In$_{2}$PbS$_{4}$ (Pnma, No. 62) by r²SCAN+rVV10 -> volume per atom 22.2 Å3/atom [experimental value: volume 22.13 Å³/atom (diffraction)]